BiSbSe3 (Cm) by r2SCAN+D3(BJ) => mean distance from the Se site to its first shell of neighbours 2.926 Å
TiMoS4 (P-6m2, no. 187) by LDA (remark: doubtful) => density of states within about 0.2 eV of the Fermi level 0.223 states/eV per atom
ordered PbS0.5Se0.5, sheet by HSE06 (remark: doubtful) => electron affinity 2.73 eV
antifluorite lithium telluride, under an applied pressure of 2 GPa by GW (G0W0 from PBEsol) => calculated smallest direct gap 4.814 eV
WSeTe (P-6m2, no. 187), (0001)-plane biaxial strain: -1.5% by PBE+D3(BJ) => volume 21.4 Å³ per atom
4H diamond (carbon) by rev-vdW-DF2 => volume 5.7 Å³ per atom [experimental value: C (Fd-3m): volume 5.67 Å³/atom (diffraction)]
SnSiO4 (Cmmm), -1% biaxial strain in the (001) plane by rigid-ion Morse (force field) => volume 10.0 Å³ per atom
monoclinic hafnium dioxide, (001)-plane biaxial strain: -2% by PW91 => energy relative to the unstrained cell 11.36 meV/atom, mean in-plane stress, positive in tension -8.035 GPa